Calculated properties

ε-FeSi (P213), (001) surface, 6.6 Å film by DFT (r2SCAN) => maximum site-projected spin moment 2.330 Bohr magnetons
Mg₄H₂O₅ (P-3m1, No. 164), freestanding sheet, thickness of 2 layers by PBE+D3(BJ) => directional harmonic mean hole mass ⟨1/mh*⟩⁻¹ 0.768 m₀
BiSbI₆ (R3, No. 146) by PBE+D3(BJ) => lowest ω_opt(Γ) (< 0 if imaginary) 35.23 cm^-1
CoPtSi₄ (R-3m, No. 166) by MACE-MPA-0 (machine-learned potential) => lowest ω_opt(Γ) (< 0 if imaginary) 77.43 cm^-1
CrNi₃ (I4/mmm, No. 139), (100) facet, 3.5 Å thin film by DFT (PBEsol) (remark: not the ground state) => net magnetic moment μ 0.62 μB per atom
hexagonal YPdAl (P-62m, No. 189) by r2SCAN+rVV10 => V/N 19.7 Å³/atom
InGaTeSe, sheet by hybrid DFT (HSE06) (remark: doubtful) => EA 3.91 eV
TiMo (Cmmm) by DFT (PBEsol) => ΔHf -0.09 eV per atom
CsY₂CAs (P4mm, No. 99), N replacing C, substituted fraction x = 1/6 by HSEsol => calculated widest DOS gap near the Fermi level EF 0.741 eV, calculated gap between the highest occupied and lowest unoccupied levels 0.157 eV, maximum site-projected spin moment 0.073 Bohr magnetons
chalcopyrite CuInSe₂, (110) facet, 8.2 Å thin film by PET-OMAD-S (machine-learned potential) => surface energy 0.37 J/m2
MnFe₃ (Cmmm, No. 65) by MEAM (force field) => V/N 11.9 Å³/atom
Pb₃Sn₂SeSTe₃ (C2, No. 5) by DFT (PBEsol) => mean nearest-neighbour (NN) distance of selenium for a coordination number of 6 3.070 Å, mean nearest-neighbour (NN) distance of sulfur for a coordination number of 6 2.995 Å
2H-GaAs, (11-20) facet, 4.0 Å thin film by PET-OMAD-S (machine-learned potential) => surface energy 0.53 J/m2; vs experiment: GaAs (F-43m): surface energy 0.87 J/m² ((110) face, fracture energy, fracture experiments)
Cu2In2S3Se (C2), neutral Se-on-S antisite (site 2 of 2), 32-atom cell by PBEsol0 => calculated widest DOS gap near the Fermi level EF 1.744 eV, calculated gap between the highest occupied and lowest unoccupied levels 1.744 eV; vs experiment: CuInSe0.5S1.5 (alloy, I-42d): band gap 1.33 eV (film, 295 K, optical transmission)
Ca₄PAsI₂ (C2/m, No. 12) by HSE06@PBE => calculated energy gap 2.40 eV
Al3Ga3AsP5 (Cm) by r2SCAN+D3(BJ) => directional harmonic mean hole mass ⟨1/mh*⟩⁻¹ 0.280 m₀
WSi2, (110) film, about 11 Å thick, with Nb for the outermost W by DFT (PBE) => work function 3.81 eV
Li₂TiWO₆ (R3, No. 146), neutral Li-on-Ti antisite, 40 atoms/cell by DFT (PBE) => calculated widest DOS gap near the Fermi level EF 2.274 eV, calculated gap between the highest occupied and lowest unoccupied levels 0.344 eV
TiMoC (P3m1), (11-20) surface, 6.0 Å film by DFT (PBEsol) => DOS within ~0.2 eV of EF 0.877 states/eV per atom
Al₃As₂Sb (I-4m2, No. 119) by DFT (PBEsol) => second-order elastic constant C44 44.71 GPa
ordered AlP₀.₃₇₅As₀.₆₂₅ (Pm, No. 6), neutral Al-on-As antisite (site 3 of 5), 32 atoms/cell by DFT (PBEsol) => calculated gap between the highest occupied and lowest unoccupied levels 0.000 eV
ThCu₂H₂ (P6/mmm, No. 191), neutral Th monovacancy, 30 atoms/cell by DFT (PBEsol) => DOS within ~0.4 eV of EF 0.427 states/eV per atom
HfNbO₄ (I4₁/a, No. 88) by DFT (PBE) (remark: doubtful) => DOS within ~0.4 eV of EF 0.624 states/eV per atom
Ba₃NiTa₂O₉ (P-3m1, No. 164), neutral Ta self-interstitial, 30 atoms/cell by rSCAN => total spin moment per cell 2.92 Bohr magnetons, maximum site-projected spin moment 1.608 Bohr magnetons
Ga₂Al₂P₃N (Fmm2, No. 42) by optB88-vdW => directional harmonic mean hole mass ⟨1/mh*⟩⁻¹ 0.354 m₀
Mg₂Ag₅ (C2/m, No. 12), (001) facet, 19.8 Å thin film by DFT (PBE) => work function 3.97 eV
PtTe (R-3m, No. 166), (10-11) facet, 13.5 Å thin film by DFT (PBEsol) => work function 4.75 eV
PdZn (R-3m, No. 166), neutral C interstitial, 32 atoms/cell by DFT (PBE) => DOS within ~0.4 eV of EF 0.344 states/eV per atom
Tl₂SnCl₆ (I4/mmm, No. 139) by DFT (r2SCAN) => electron band mass 0.48 m₀
ordered Hg₀.₅Cd₀.₅Se (P3m1, No. 156), (11-20) facet, 8.8 Å thin film by DFT (PBE) => calculated minimum vertical band gap 1.060 eV
Fe₂CoAl (P4/mmm, No. 123), (110) facet, 5.7 Å thin film by DFT (PBEsol) => surface energy 2.36 J/m2
Rh2O3(II)-type In₂O₃, (010) facet, 5.5 Å thin film by BLYP => EA 5.29 eV; vs experiment: In2O3 (Ia-3): electron affinity 4.5 eV